half-Heusler PtSbSc was studied in AM05, where its mean atomic volume equals 20.9 Å^3/atom.

Au (No. 229) was studied in rVV10, where its mean atomic volume equals 18.5 Å^3/atom. Experimentally, Au (Fm-3m) has a volume of 16.88 Å³/atom (293 K, diffraction).

Within SevenNet-l3i5 (machine-learned potential), HfN₅Ti₂V₂ (No. 160) is found to have a mean atomic volume of 9.7 Å^3/atom.

GeHfS₈Zr₂ (No. 21) was studied in PET-MAD-S 1.6 (machine-learned potential), where its mean atomic volume equals 23.4 Å^3/atom.

Within WC, CTi (No. 194) is found to have a mean atomic volume of 11.8 Å^3/atom. As measured, CTi (Fm-3m) has a volume of 10.13 Å³/atom (diffraction).

Within PET-OMAD-S (machine-learned potential), Bi5Sb3 (R3m) (+1.6% uniaxial strain along [11-20]) is found to have a mean atomic volume of 32.9 Å^3/atom.

Within LDA, layered Li₂MnO₃ is found to have a mean atomic volume of 7.8 Å^3/atom. In the lab, Li2MnO3 (C2/m) shows a volume of 8.24 Å³/atom (diffraction).

Co₄Fe₃ (No. 166) was studied in LDA, where its mean atomic volume equals 9.6 Å^3/atom.

Within PBEsol, MnVP2 (P-3m1) is found to have a mean atomic volume of 12.4 Å^3/atom.

Within LDA, CoNi₃Si₈ (No. 166) (-2% uniaxial strain along [100]) is found to have a mean atomic volume of 12.5 Å^3/atom.

Within PBE+D3(BJ), tetradymite-type Sb₂SeTe₂ (No. 166) (+3% uniaxial strain along [11-20]) is found to have a mean atomic volume of 30.0 Å^3/atom. Experiment gives unstrained Sb2SeTe2 (R-3m) a volume of 30.32 Å³/atom (302 K, diffraction).

Al₂As₂BiIn₂Sb (No. 25) (-2% uniaxial strain along [010]) was studied in PBE+D3, where its mean atomic volume equals 29.3 Å^3/atom.

Cs₃NbO₈ (No. 121) was studied in PBEsol, where its mean atomic volume equals 18.5 Å^3/atom.

NaAlTe2 (I4/mcm) was studied in PBEsol, where its mean atomic volume equals 28.0 Å^3/atom.

Ti2NP (R-3m) was studied in PBE, where its mean atomic volume equals 12.4 Å^3/atom.

O₉ReW₂ (No. 164) (-1% uniaxial strain along [11-20]) was studied in LDA, where its mean atomic volume equals 13.4 Å^3/atom.

Within GFN1-xTB (tight binding), As₅Ga₅InSb (No. 156) (+1.2% biaxial strain in the (0001) plane) is found to have a mean atomic volume of 25.5 Å^3/atom.

Within PBE+U, Co₂Li₇O₆Rb (No. 12) is found to have a mean atomic volume of 11.7 Å^3/atom.

AlC₂GaMn₄ (No. 187) was studied in PBEsol, where its mean atomic volume equals 10.6 Å^3/atom.

Within r2SCAN, Ag₉AuIn₂ (No. 65) is found to have a mean atomic volume of 18.0 Å^3/atom.

Within PBEsol, wolframite-type ScTaO4 (P2/c) is found to have a mean atomic volume of 11.6 Å^3/atom.

Pb4SnS5 (R-3m) was studied in PET-OMat-S (machine-learned potential), where its mean atomic volume equals 26.6 Å^3/atom.

Within LDA, MgO₁₀Sn₄Zn (No. 38) is found to have a mean atomic volume of 13.1 Å^3/atom.

Within r2SCAN+rVV10, ordered WS₀.₅Se₁.₅ (No. 156) is found to have a mean atomic volume of 20.0 Å^3/atom.